{"compound": "rutile tin dioxide", "system": "on the r2SCAN structure", "method": "r²SCAN with spin-orbit coupling, by independent particles and with the shift to HSE06's gap, at 589 nm", "refractive index": 1.98, "birefringence magnitude": 0.0737, "experiment": "refractive index 2.006 (rutile), size of the birefringence 0.096 (cassiterite, at 589 nm, mean value, natural mineral)"}
{"compound": "orthorhombic BeAl2O4 (beryllium aluminate)", "space_group": "Pnma", "method": "LDA", "cell length a [Å]": 9.329, "unit-cell edge length b [Å]": 5.433, "lattice constant c [Å]": 4.391, "experiment": "a = 9.404, b = 5.476, c = 4.427 Å (diffraction, on the paper's own axes)"}
{"compound": "cubic NaBa4Sb3O12", "space_group": "Im-3m", "method": "r²SCAN0", "volume per atom [Å^3/atom]": 14, "experiment": "volume 14.18 Å³/atom (298 K, diffraction)"}
{"compound": "Bi4GeTe7", "space_group": "P-3m1", "method": "HSE06+D3", "calculated band gap Eg [eV]": 0.7, "experiment": "band gap 0.21 eV (powder, temperature dependence of resistivity in the intrinsic region)"}
{"compound": "CsCl-type ScAu", "method": "BEEF-vdW, with its ensemble's spread", "formation energy per atom [eV atom⁻¹]": -0.8, "experiment": "formation enthalpy -152 kJ/mol"}
{"compound": "monoclinic ErCl3 (erbium chloride)", "space_group": "C2/m", "method": "r²SCAN+D4", "volume per atom [Å^3/atom]": 30}
{"compound": "Ce3Al", "space_group": "P63/mmc", "method": "B3LYP", "volume per atom [Å^3/atom]": 32, "experiment": "volume 29.27 Å³/atom (diffraction)"}
{"compound": "tetragonal iron telluride", "method": "optB86b-vdW", "remark": "in its own antiferromagnetic order", "net magnetic moment μ [μB/atom]": 0.0}
{"compound": "pyrite iron disulfide", "method": "r2SCAN", "polycrystalline Young's modulus E [GPa]": 328, "polycrystalline Poisson's ratio ν": 0.132, "C11 [GPa]": 399, "C12 [GPa]": 22.6, "C13 [GPa]": 22.6, "C33 [GPa]": 399, "experiment": "Young's modulus 299.9 GPa (pyrite), Poisson's ratio 0.16 (pyrite, isotropic mean value for mineral), C11 367 GPa (pyrite, single crystal, 298 K), C12 31 GPa (single crystal, ultrasonic)"}
{"compound": "C15 HoRh2", "method": "PBE", "volume per atom [Å^3/atom]": 18, "experiment": "volume 17.06 Å³/atom (diffraction)"}
{"compound": "CaCu5-type LaNi5", "space_group": "P6/mmm", "method": "rev-vdW-DF2", "net magnetic moment μ [μB/atom]": 0.2}
{"compound": "Bi12TiO20", "space_group": "I23", "system": "on the r2SCAN structure", "method": "DD-RSH-CAM with spin-orbit coupling", "calculated band gap Eg [eV]": 3.9, "experiment": "optical gap 2.9 eV (sillenite, approximate absorption edge)"}
{"compound": "hexagonal SrIn2As2", "space_group": "P6_3/mmc", "method": "vdW-DF3-opt2", "G (polycrystalline average) [GPa]": 29.3, "polycrystalline Young's modulus E [GPa]": 72.6, "polycrystalline Poisson's ratio ν": 0.240, "C11 [GPa]": 87.8, "C12 [GPa]": 25.6, "C13 [GPa]": 26.9}
{"compound": "tetragonal NaAlGe", "space_group": "P4/nmm", "method": "HSE06+D3", "volume per atom [Å^3/atom]": 20, "experiment": "volume 21.46 Å³/atom (diffraction)"}
{"compound": "hcp Ru", "space_group": "P63/mmc", "method": "PBE0", "C33 [GPa]": 760, "C44 [GPa]": 229, "C66 [GPa]": 240, "experiment": "C33 640.5 GPa, C44 189.2 GPa (hexagonal, single crystal, 293 K, ultrasonic), C66 187.4 GPa (hexagonal, single crystal, 298 K)"}
{"compound": "calcite-type vanadium borate", "method": "r²SCANh", "spin magnetic moment μS on the vanadium atom [μ_B]": 1.60}
{"compound": "full-Heusler Rh2MnGe", "method": "BEEF-vdW", "spin magnetic moment μS on the rhodium atom [μ_B]": 0.00, "spin magnetic moment μS on the manganese atom [μ_B]": 3.70}
{"compound": "Ca3Ga3TaSi2O14", "space_group": "P321", "method": "vdW-DF3-opt2", "C33 [GPa]": 218, "C44 [GPa]": 29.1, "C66 [GPa]": 38.5, "experiment": "C33 218.3 GPa (4.2 K, ultrasonic pulse-echo), C44 39.02 GPa (4.2 K, ultrasonic pulse-echo), C66 44.2 GPa (langasite type, single crystal, 298 K, resonance-antiresonance)"}
{"compound": "tetragonal ZnMn2O4 (zinc manganite)", "space_group": "I4_1/amd", "method": "HSEsol", "spin magnetic moment μS on the manganese atom [μ_B]": 3.27}
{"compound": "orthorhombic KFeO2 (potassium ferrite)", "space_group": "Pbca", "method": "HSEsol", "volume per atom [Å^3/atom]": 15, "experiment": "volume 15.55 Å³/atom (diffraction)"}
{"compound": "monoclinic Tl2SnS3", "space_group": "C2/m", "system": "on the r2SCAN+rVV10 structure", "method": "an optimally tuned hybrid with spin-orbit coupling", "calculated Eg (direct) [eV]": 1.67, "experiment": "band gap 1.44 eV (monoclinic)"}
{"compound": "o-LuFeO3", "method": "rev-vdW-DF2", "volume per atom [Å^3/atom]": 11, "experiment": "volume 10.94 Å³/atom (diffraction)"}
{"compound": "c-boron nitride", "method": "PET-OMAD, harmonic, on a structure that the potential relaxed and DFT didn't", "remark": "without LO-TO splitting", "ω_max(Γ) [1/cm]": 1030, "experiment": "highest zone-centre phonon 1056 cm⁻¹ (zinc blende (cubic), Raman scattering)"}
{"compound": "cobalt triphosphide skutterudite", "method": "optB86b-vdW", "cell length a [Å]": 7.705, "experiment": "a = 7.707 Å"}
{"compound": "orthorhombic Ba2YInSe5", "space_group": "Cmc2_1", "method": "vdW-DF-cx", "volume per atom [Å^3/atom]": 29, "experiment": "volume 29.37 Å³/atom (153 K, diffraction)"}
{"compound": "V2GeC", "space_group": "P63/mmc", "method": "AM05", "remark": "the same as without the splitting, since it is a metal in AM05", "frequency of the highest optical mode at Γ with LO–TO splitting [1/cm]": 707}
{"compound": "monoclinic HfB2O5", "space_group": "P2_1/c", "method": "vdW-DF2", "formation energy per atom [eV atom⁻¹]": -3.0}
{"compound": "defect stannite HgIn2Te4", "method": "r2SCAN", "formation energy per atom [eV atom⁻¹]": -0.4}
{"compound": "Bi2ZnB2O7", "space_group": "Pba2", "system": "on the r2SCAN structure", "method": "G0W0 from HSE06", "calculated Eg (direct) [eV]": 4.91}
{"compound": "half-Heusler lithium zinc nitride", "method": "r²SCAN+D4", "cell length a [Å]": 4.846, "experiment": "a = 4.9 Å"}
{"compound": "CeRu4P12", "space_group": "Im-3", "method": "vdW-DF2", "formation energy per atom [eV atom⁻¹]": -0.5}
{"compound": "tetragonal potassium bifluoride", "method": "rVV10", "cell length a [Å]": 5.629, "lattice constant c [Å]": 6.716, "experiment": "a = 5.67, c = 6.81 Å (tetragonal)"}